Computed values

- cubic TaSc3O (Pm-3m): N12-SX calculated band gap Eg 0.00 eV
- monoclinic Cu2Au2Ag (C2/m): rev-vdW-DF2 (remark: doubtful: it includes the strain energy of another functional's geometry) formation enthalpy -0.01 eV atom⁻¹
- hexagonal CdCaNH (P6_3mc): SevenNet-0 (machine-learned potential) average volume per atom 15.6 Å³/atom
- La4Ag2O (I4/mmm), on the lattice of La4Cu2O: DFT-PBEsol density of states within about 0.2 eV of the Fermi energy 0.676 states/eV per atom
- cubic PtAg7 (Fm-3m), in the Rh7Pt lattice: HSEsol density of states within about 0.2 eV of the Fermi energy 0.169 states/eV per atom
- SrAgO2 (P4/mmm), +1.6% uniaxial strain along [001]: DFT (LDA) lowest ω_opt(Γ) (< 0 if imaginary) 84.97 cm⁻¹
- orthorhombic V2TaGe6 (C222): DFT-PBEsol room-temperature resistivity 65.7 μΩ cm
- tetragonal Al4InPSb4 (I-4): DFT-HSE06 cell length a 9.618 angstrom, lattice parameter c 6.094 angstrom, volumetric mass density 4.364 g/cc, average distance from each atom to its closest neighbor 2.552 angstrom
- orthorhombic SnGa2PdCa (Fmm2): DFT-PBEsol average volume per atom 20.8 Å³/atom
- orthorhombic SnCl3Br (Pmn2_1), at p = 4.5 GPa: rVV10 average volume per atom 25.5 Å³/atom
- cubic BiTaK2O6 (Fm-3m): MACE-MPA-0 (machine-learned potential) G_VRH 86.11 GPa, Young's modulus (Voigt–Reuss–Hill average) 208.7 GPa, C11 269.1 GPa, C12 46.59 GPa, C44 72.50 GPa, Poisson's ratio (Voigt–Reuss–Hill average) 0.212
- orthorhombic Rb4CsI2Cl3 (Immm): DFT-HSE06 volumetric mass density 3.132 g/cc, average distance from each atom to its closest neighbor 3.433 angstrom, cell length a 4.963 angstrom, b 7.117 angstrom, lattice parameter c 25.07 angstrom, average distance d_avg from I to the 6 nearest atoms 3.649 angstrom
- orthorhombic Ge2Sn5Si (Cmm2), (001) plane strained biaxially by +1.5%: SevenNet-0 (machine-learned potential) (remark: without LO-TO splitting) top zone-centre optical mode 321 cm⁻¹
- tetragonal PdNbTiHf (P4mm): DFT-r2SCAN cell length a 3.269 angstrom, lattice parameter c 6.603 angstrom, volumetric mass density 10.02 g/cc, average distance from each atom to its closest neighbor 2.810 angstrom
- δ-AuSn (P63/mmc): DFT-r2SCAN average volume per atom 23.0 Å³/atom [experimental value: volume 22.35 Å³/atom (diffraction)]
- Pb2Sn2TeSSe2 (Pm): LAK (remark: doubtful: it includes the strain energy of another functional's geometry) enthalpy of mixing ΔH_mix from the P21/m end members PbSnSSe and PbSnTeSe -4.933 meV atom⁻¹
- Pb3Ge5 (Amm2): PET-OMat-S (machine-learned potential) (remark: doubtful: it relaxed to a cell whose proportions differ from the given one's by over 8%) lowest ω_opt(Γ) (< 0 if imaginary) 14.62 cm⁻¹
- Zn4Se3SF4 (P1): PET-MAD-S 1.6+D3(BJ) (machine-learned potential) speed of sound (shear waves, polycrystal) 1.639 km s⁻¹, θD^el 200.2 K
- monoclinic Hg3MgSeSTe2 (Pm): HSEsol calculated band gap Eg 0.38 eV
- cubic AlLiGe (F-43m): revTPSS density of states within about 0.2 eV of the Fermi energy 0.033 states/eV per atom
- Ta5W (P4/mmm): DFT-r2SCAN lowest ω_opt(Γ) (< 0 if imaginary) 55.46 cm⁻¹
- ScPd2Cu (P4/mmm): DFT-PBEsol θD^el 362.1 K
- rhombohedral ScNaSeTe (R3m): revPBE0 calculated direct gap Eg,dir 3.072 eV
- trigonal Ru2BaO6 (P-31m), in the CaRu2O6 lattice: BLYP density of states within about 0.2 eV of the Fermi energy 0.548 states/eV per atom
- trigonal PbSnSi2Te6 (P312): DFT (LDA) average volume per atom 30.0 Å³/atom
- orthorhombic TiLi2K2S4 (C222): SevenNet-0 (machine-learned potential) (remark: without LO-TO splitting) top zone-centre optical mode 465 cm⁻¹
- monoclinic TiHfSe4 (P2/m), (100)-plane biaxial strain: +2%, cell clamped out of plane: HSEsol calculated direct gap Eg,dir 0.730 eV
- rock-salt indium phosphide, -0.75% uniaxial deformation along [111]: DFT-PBEsol (remark: without LO-TO splitting) top zone-centre optical mode 175 cm⁻¹ [experimental value: unstrained InP (zinc blende (B3), F-43m): highest zone-centre phonon 306.9 cm⁻¹ (confocal micro-Raman)]
- ZrTiSe4 (P-1): DFT-HSE06 average volume per atom 22.6 Å³/atom [experimental value: ZrTiSe4 (P2/m): volume 23.13 Å³/atom (diffraction)]
- tetragonal W3Mo3Nb4Ta2 (I4/mmm): r2SCAN+SOC average volume per atom 16.7 Å³/atom
- Li2Al2SeTe3 (C2): DFT-PBEsol reciprocal of the direction-averaged inverse hole effective mass 0.451 m_e, G_VRH 13.62 GPa, Young's modulus (Voigt–Reuss–Hill average) 35.76 GPa, highest phonon frequency at q = 0 for the cell used in the calculation 354.9 cm⁻¹, Poisson's ratio (Voigt–Reuss–Hill average) 0.313, aggregate compressional wave velocity VP 3.548 km s⁻¹
- cubic CoCa4 (Pm-3m): LAK formation enthalpy 0.32 eV atom⁻¹